DFT results

formula; space group; case; functional; remark; result; experimental value
monoclinic Sr2Ni2Sn2N; C2/m; (010) face, film 8.3 angstroms in thickness; PBEsol; -; mean density of states in a window of roughly ±0.2 eV centred on E_F 0.686 states/eV per atom; -
tetragonal Zn4Cd2SnO8; I4/mmm; -; SevenNet-l3i5 (machine-learned potential); -; ω_max(Γ) of the simulation cell 540.0 1/cm; -
rhombohedral La4Zn3Ga; R-3m; (11-20) face, film 13.1 angstroms in thickness; HISS; -; theoretical energy gap 0.00 eV; -
CoCuSn2; P-6m2; (11-20) surface, 10.0 Å film; PBEsol; -; surface energy σ 1.28 J m⁻²; -
Ta3AlC2; P63/mmc; V substituting for Ta (3-fold site), 1 in 24; HSE06; -; mean density of states in a window of roughly ±0.4 eV centred on E_F 0.143 states/eV per atom; -
trigonal MgCd3Se2Te2; P3m1; arsenic substituting for selenium (AsSe) (site 1 of 4), 1 of 12 replaced; WC; doubtful: it includes the strain energy of another functional's geometry; substitution energy 1.88 eV; -
Cu11Sb3; Pm; neutral Sb vacancy (site 1 of 3), 28-atom cell, Cu-rich; LDA; doubtful: it includes the strain energy of another functional's geometry; defect formation energy 2.07 eV; -
hexagonal Bi2Si3O9; P63/m; germanium substituting for oxygen (GeO) (next to 2 Si), 1 of 18 replaced; SevenNet-0 (machine-learned potential); doubtful; substitution energy 6.59 eV; -
MgCoO3; R-3; F substituting for O, 1 in 24; r2SCAN+rVV10; -; "net spin magnetic moment per cell 7 Bohr magnetons; largest local spin magnetic moment μ_spin 0.799 Bohr magnetons"; -
trigonal AuCuSn2; P-3m1; neutral gold-site vacancy (VAu) (next to 2 Au and 6 Sn), cell size N_atoms = 36; PBEsol; -; mean density of states in a window of roughly ±0.4 eV centred on E_F 0.354 states/eV per atom; -
tetragonal La3Ni2N3P2; I4/mmm; -; PBEsol+DMFT; -; theoretical energy gap 0.00 eV; -
cubic cesium borohydride (CsBH4); F-43m; (001) face, film 7.2 angstroms in thickness; PBEsol; -; E_vac − E_CBM 0.90 eV; -
cubic PdSnS; P213; (001) face, film 6.1 angstroms in thickness; r2SCAN; -; E_vac − E_CBM 4.50 eV; -
hexagonal lanthanum oxide; -; sulfur substituting for oxygen (SO) (6-fold site), 1 of 18 replaced; PBEsol; -; "theoretical widest gap in the density of states around E_F 3.575 eV; theoretical E_gap (HOMO-LUMO) 3.575 eV"; undoped La2O3 (P-3m1): band gap 5.5 eV (optical edge)
orthorhombic MgNiPd3Ag4; Imm2; -; PBEsol; -; "mean density of states in a window of roughly ±0.4 eV centred on E_F 0.718 states/eV per atom; excess enthalpy over a mechanical mixture of I4/mmm MgPd4Ag4 and I4/mmm MgNi4Ag4 10.18 meV atom⁻¹"; -
tetragonal Pt2CoRu5Al8; I4/mmm; -; PET-OMat-S (machine-learned potential); -; "v_t (polycrystal) 3.255 km s⁻¹; θ_D from elastic constants 453.1 K"; -
trigonal LaMnSbO6; P312; (11-20) face, film 10.2 angstroms in thickness; r2SCAN; -; E_vac − E_CBM 4.71 eV; -
orthorhombic MnFe5Co6; Immm; neutral boron interstitial defect (B_{i}), cell size N_atoms = 24; PBEsol+DMFT; -; "largest persistent d-electron local moment in the paramagnet 3.023 Bohr magnetons; maximum instantaneous local moment of a d shell 3.309 Bohr magnetons"; -
La3GeN; -; slab model of the (100) surface, thickness ≈ 10 Å, indices referred to the ordered cell, Lu substituted for the outermost La; PBEsol; -; mean density of states in a window of roughly ±0.2 eV centred on E_F 0.645 states/eV per atom; -
rhombohedral Al3PO7; R3m; neutral aluminum-site vacancy (VAl), 33 atoms per supercell, pure elements as reference; PBEsol; -; defect formation energy 12.88 eV; -
tetradymite (Bi2Te2S); R-3m; phosphorus substituting for tellurium (PTe), 1 of 14 replaced; HSE06+D3(BJ); -; "theoretical widest gap in the density of states around E_F 0.431 eV; theoretical E_gap (HOMO-LUMO) 0.000 eV"; undoped Bi2Te2S (R-3m): band gap 0.22 eV (polycrystal, from the Seebeck coefficient against temperature)
chalcopyrite CdGeP2; I-42d; -; HSE06; -; "Voigt–Reuss–Hill shear modulus 40.12 GPa; VRH Young's modulus 102.1 GPa; C11 114.3 GPa; C12 54.45 GPa; C13 58.10 GPa; C33 102.4 GPa"; -
tetragonal Fe3Co2; P4/mmm; (110) face, film 7.9 angstroms in thickness; r2SCAN+rVV10; -; work function 4.98 eV; -
tetragonal Y2NiCuC; P4/mmm; neutral copper-site vacancy (VCu), cell size N_atoms = 30; PBEsol; -; mean density of states in a window of roughly ±0.4 eV centred on E_F 0.633 states/eV per atom; -
orthorhombic NiZn6; Cmcm; neutral zinc-site vacancy (VZn) (next to 2 Ni and 9 Zn), cell size N_atoms = 28; r2SCAN; -; "average outward displacement of the defect's nearest neighbors -0.135 Å; maximum host-atom displacement 0.670 Å"; -
ScZrPtPd; F-43m; -; PBEsol; without LO-TO splitting; ω_max(Γ) 221 1/cm; -
barium vanadium sulfide (BaVS3); -; slab model of the (110) surface, ca. 11 Å thick, outermost sulfur exchanged for tellurium; SOGGA; -; "mean density of states in a window of roughly ±0.2 eV centred on E_F 0.601 states/eV per atom; spin polarisation in the vicinity of the Fermi level 72.21 %; largest local spin magnetic moment μ_spin 0.552 Bohr magnetons"; -
rhombohedral Ca2Pt3Sn; R-3m; iron substituting for platinum (FePt), 1 of 12 replaced; PBEsol; -; "mean density of states in a window of roughly ±0.4 eV centred on E_F 0.521 states/eV per atom; spin polarisation in the vicinity of the Fermi level -14.32 %; net spin magnetic moment per cell 2.362 Bohr magnetons; largest local spin magnetic moment μ_spin 2.521 Bohr magnetons"; -
rhombohedral Zr4NbC2N3; R3m; tin substituting for zirconium (SnZr) (site 2 of 4), 25% Sn doping; LDA; -; mean density of states in a window of roughly ±0.4 eV centred on E_F 0.221 states/eV per atom; -
Sn3TeSe8; -; bismuth substituting for selenium (BiSe) (next to 3 Sn) in a sheet, 1 of 24 replaced; r2SCAN; -; "theoretical widest gap in the density of states around E_F 0.554 eV; theoretical E_gap (HOMO-LUMO) 0.000 eV"; -
trigonal Li2CuAs; P-3m1; cadmium substituting for lithium (CdLi), 1 of 36 replaced; LDA; -; mean density of states in a window of roughly ±0.4 eV centred on E_F 0.077 states/eV per atom; -
SnGe4; I41/a; (101) surface, 9.9 Å film, hydrogen-capped; rMS-RPBEl; -; E_vac − E_CBM 3.44 eV; -